Calculations on trigonal Cd3BeSSe3 (P3m1) with WC yield a V/N of 24.5 Å³ per atom.

With GGA-PBEsol, we obtain for rhombohedral Al7PN2Sb4 (R3m) a V/N of 21.9 Å³ per atom.

Calculations on K2BaPtO4 (I-4m2) with GGA-PBEsol yield a V/N of 17.0 Å³ per atom.

Calculations on monoclinic Ag3InP2O8 (C2/m) (+3% (001) biaxial strain) with r²SCAN yield a V/N of 12.8 Å³ per atom.

As measured, FeSi2 (Cmce) has a volume of 12.54 Å³/atom (diffraction). Calculations on FeSi2 (Cmce) with PBEsol0 yield a V/N of 11.8 Å³ per atom.

With GGA-PBEsol, we obtain for orthorhombic WCrMn (Imma) a V/N of 12.4 Å³ per atom.

Calculations on As4GeS8 (F-43m) (at 3 GPa) with vdW-DF3-opt2 yield a V/N of 21.2 Å³ per atom.

Measurements on ZnS (8-layer polytype, P63mc) find a volume of 19.71 Å³/atom (diffraction). With PET-OMat-S (machine-learned potential), we obtain for 6H-zinc monosulfide a V/N of 20.2 Å³ per atom.